First-principles data

PBEsol gives AlScO<sub>3</sub> (Cm, monoclinic) (-0.8% uniaxial strain along [100]) a volume of 11 Å³/atom. In experiments on unstrained AlScO3 (Pnma), the volume is 9.30 Å³/atom (293 K, diffraction).

PET-OMat-S (machine-learned potential) gives CuBiSeO (P4/nmm, tetragonal) (-2% biaxial strain in the (110) plane) a volume of 17 Å³/atom.